Calculated properties

- CuInTe2 in P3m1: HSE06 hybrid DFT calculated bandgap energy 0.00 eV [experiment: CuInTe2 (I-42d): band gap 1.06 eV]
- orthorhombic GeS in Pnma, 2D slab, 1 monolayer: LDA+SOC calculated bandgap energy 1.49 eV [experiment: GeS (Pnma): band gap 1.6 eV (nanostructure, 60 layers, absorption edge)]
- La4N2S3 in Pnnm: HSE03 calculated bandgap energy 1.78 eV
- AgInSn in P3m1, (11-20) facet, 8.4 Å thick layer: DFT (PBEsol) calculated bandgap energy 0.00 eV
- ZnSiN2 in R3m: PW91 calculated bandgap energy 0.70 eV
- Ge2Si in C2/m, (100) facet, H-terminated 12.0 Å slab: HSE06@PBE calculated bandgap energy 1.55 eV
- MgAu2SiS4 in Pmn21: DFT-LDA calculated bandgap energy 1.71 eV
- Li2AgSn2 in I41/amd: DFT (PBE) calculated bandgap energy 0.00 eV
- In2AlAs2Sb in Imm2: HSEsol calculated bandgap energy 0.71 eV
- RuCoNiCu in I-4m2, (100) facet, 3.6 Å thick layer: r2SCAN meta-GGA (remark: doubtful: the gap is so narrow that the bands may be crossed or inverted) calculated bandgap energy 0.02 eV
- VSnS4 in P2/m: HSE06 hybrid DFT calculated bandgap energy 0.00 eV
- ordered Zn0.5Cd0.5S in P-4m2: PBE+U calculated bandgap energy 1.52 eV
- rock-salt AgCl in Fm-3m, (001) surface, 16.6 Å film: r2SCAN meta-GGA calculated bandgap energy 1.57 eV [experiment: bulk AgCl (rock-salt, Fm-3m): band gap 3.2 eV (300 K, indirect)]
- RuPdGe2 in Pmn21, (010) facet, 11.6 Å thick layer: PW91 calculated bandgap energy 0.00 eV
- ordered Zr0.5Ti0.5O2 in C2/m, (100) facet, 12.1 Å thick layer: DFT (PBEsol) calculated bandgap energy 3.09 eV [experiment: bulk Zr0.5Ti0.5O2 (alloy, Pbcn): band gap 3.65 eV (diffuse reflectance at room temperature)]
- TaAsP in C2/m, (010) surface, 8.3 Å film: DFT (PBEsol) calculated bandgap energy 0.00 eV
- Mn2GaB in Pmn21: DFT (PBEsol) calculated bandgap energy 0.00 eV
- Mo3S4Te2 in Cm, 2D slab, 1 monolayer: PBE+D3(BJ) calculated bandgap energy 1.46 eV
- V3BiSb in R-3m: DFT-LDA calculated bandgap energy 0.00 eV
- ordered Mg2Si0.5Ge0.5 in P4/mmm: DFT (PBE) (remark: doubtful: so small a gap may close between the k-points) calculated bandgap energy 0.07 eV
- CuPt-ordered In2AsSb in R3m, (11-20) surface, 4.5 Å film: DFT (PBEsol) calculated bandgap energy 1.26 eV [experiment: InAs0.50Sb0.50 (alloy, zinc blende, F-43m): band gap 0.11 eV (film, 5 K, magneto-infrared transmission)]
- ordered NiGe0.5Si0.5, film, in (100) orientation,, slab thickness of about 9 Å: RPBE calculated bandgap energy 0.00 eV
- ordered PbZr0.5Ti0.5O3 in Amm2: revPBE calculated bandgap energy 2.31 eV
- ordered Mg0.5Cd0.5Te in P3m1, (11-20) facet, 7.0 Å thick layer: HSE06@PBE calculated bandgap energy 2.80 eV
- HgTe in F-43m: DFT (PBE) calculated bandgap energy 0.00 eV [experiment: band gap 0.0 eV (zincblende, 298 K, zero-gap, direct)]
- BaTl2 in P63/mmc, (11-20) facet, 7.9 Å thick layer: DFT (PBEsol) calculated bandgap energy 0.00 eV
- Pd2GaSb in Pmn21, (100) facet, 7.4 Å thick layer: DFT (PBE) calculated bandgap energy 0.00 eV
- t-ZrO2: HSE06 hybrid DFT calculated bandgap energy 5.77 eV [experiment: band gap 5.8 eV (tetragonal)]
- α-Ga2O3 in R-3c, (0001) surface, 4.5 Å film: HSE06@PBE calculated bandgap energy 4.11 eV [experiment: bulk Ga2O3 (α, corundum, R-3c): band gap 5.1 eV]
- Hf2Sn2Se3S5 in Cm, sheet, 2 layers: HSEsol calculated bandgap energy 0.38 eV
- C in Fd-3m, (111) facet, H-terminated 10.3 Å slab: HSE06 hybrid DFT calculated bandgap energy 3.38 eV [experiment: bulk C (diamond, Fd-3m): band gap 5.5 eV]
- scheelite-type PbMoO4: HSE06@PBE calculated bandgap energy 3.98 eV